First-principles data

1. SbNO in No. 24, -4.5% axial strain in the [001] direction: hybrid DFT (HSE06) mean electron effective mass 0.45 m_e
2. Cr$_{4}$RhPt in No. 216: DFT-PBEsol density of states within about 0.2 eV of the Fermi level 0.977 states/eV per atom
3. SrCaHf2O6 in I-42m: DFT (r2SCAN) hole mass (harmonic mean over directions) 1.095 m_e
4. Mg$_{3}$Pb$_{5}$S$_{8}$ in No. 160: DFT (r2SCAN) formation energy -0.87 eV/atom
5. GeSi13 in Cm, +1.6% uniaxial strain along [010], other dimensions held: GFN1-xTB (tight binding) mean electron effective mass 0.34 m_e
6. Ba$_{2}$AgAu$_{4}$Sb$_{3}$ in No. 115, +1.5% axial strain in the [110] direction: hybrid DFT (HSE06) density of states within about 0.2 eV of the Fermi level 0.227 states/eV per atom
7. Y2In4O9 in Cm, +2% biaxial strain in the (001) plane, other dimensions held: DFT-PBEsol calculated band gap 1.29 eV
8. Cu$_{2}$MgGeSe$_{4}$ in No. 82: DFT (r2SCAN) formation energy -0.58 eV/atom
9. ordered Ta$_{0.5}$Nb$_{0.5}$Co$_{2}$ in No. 187: DFT (r2SCAN) net magnetic moment 1.21 μB/atom
10. Sc$_{2}$FeGaC in No. 123: hybrid DFT (HSE06) calculated band gap 0.00 eV
11. Co$_{3}$Cu in No. 187: DFT (r2SCAN) density of states within about 0.2 eV of the Fermi level 0.857 states/eV per atom, mean Fermi velocity 3.062 10⁵ m/s, spin polarisation near the Fermi level -68.36 %, largest spin moment on one atom 1.883 μB
12. PdHg2 in C2/m: DFT-PBEsol volume 18.8 Å³/atom
13. UCoGa$_{5}$ in No. 123: DFT (LDA) density of states within about 0.2 eV of the Fermi level 0.619 states/eV per atom
14. GeSe$_{2}$ in No. 164: rev-vdW-DF2 bulk modulus 34 GPa
15. PtNi$_{4}$Al$_{5}$ in No. 83, (001) biaxial strain, ε = -1%: SevenNet-l3i5 (machine-learned potential) volume 12.6 Å³/atom
16. TiSe$_{2}$ in No. 186, (0001) biaxial strain, ε = -2%: HSE06+D3(BJ) density of states within about 0.2 eV of the Fermi level 0.183 states/eV per atom
17. ordered In$_{0.625}$Ga$_{0.375}$P$_{0.5}$As$_{0.5}$ in No. 8: hybrid DFT (HSE06) calculated smallest direct gap 1.077 eV
18. UBi2O6 in P-3m1, +0.5% biaxial strain in the (0001) plane: DFT-PBEsol static dielectric constant 41.9
19. AgFeS$_{2}$ in No. 82: hybrid DFT (HSE06) lattice constant a 5.694 Å, lattice constant c 10.54 Å, density 4.428 g/cm³, mean distance to the nearest neighbour 2.340 Å; vs experimental value: AgFeS2 (chalcopyrite, I-42d): density 4.53 g/cm³
20. Hf$_{2}$ZrSiSe$_{8}$ in No. 111: DFT-PBEsol volume 22.1 Å³/atom
21. Mn9Cd3CN2 in P-3m1: HSEsol net magnetic moment 2.23 μB/atom
22. RbMg$_{4}$Bi$_{3}$ in No. 123: DFT-PBEsol elastic Debye temperature 158.3 K
23. TaVZr$_{2}$Se$_{8}$ in No. 2: rVV10 net magnetic moment 0.16 μB/atom
24. Ag$_{2}$Zn$_{5}$Al in No. 55: LAK density of states within about 0.4 eV of the Fermi level 0.290 states/eV per atom
25. InNi$_{4}$ in No. 71: BEEF-vdW (remark: doubtful: it includes the strain energy of another functional's geometry) formation energy 0.04 eV/atom
26. Ni$_{3}$Co in No. 194, +2.4% equibiaxial strain in (0001), other strain components zero: HISS (remark: doubtful: the run may have ended in a false, metastable or unconverged electronic or spin state) density of states within about 0.2 eV of the Fermi level 0.273 states/eV per atom, spin polarisation near the Fermi level -10.52 %, largest spin moment on one atom 2.114 μB; vs experimental value: unstrained Ni3Co (alloy, Fm-3m): ordered moment 1.9 μB (for Co, neutron diffuse scattering)
27. TiV$_{2}$Mo in No. 71: DFT-PBEsol lowest optical phonon at the zone centre (negative if imaginary) 184.8 cm⁻¹
28. Au$_{2}$InBi$_{2}$ in No. 11: DFT-PBEsol volume 25.7 Å³/atom
29. VMo2C2 in R-3m: DFT-PBEsol (remark: without LO-TO splitting) highest zone-center phonon frequency 707 cm-1
30. Ta6PdPt in Pm-3, +1.6% uniaxial strain along [111]: EAM (force field) volume 18.3 Å³/atom
31. HfZr$_{7}$C$_{4}$O in No. 160: DFT (r2SCAN) calculated band gap 0.00 eV
32. SrCaPdNiAs$_{4}$ in No. 1, +0.5% axial strain in the [100] direction: DFT (r2SCAN) density of states within about 0.4 eV of the Fermi level 0.367 states/eV per atom, energy relative to the unstrained cell 0.075 meV/atom, uniaxial stress, positive in tension 0.276 GPa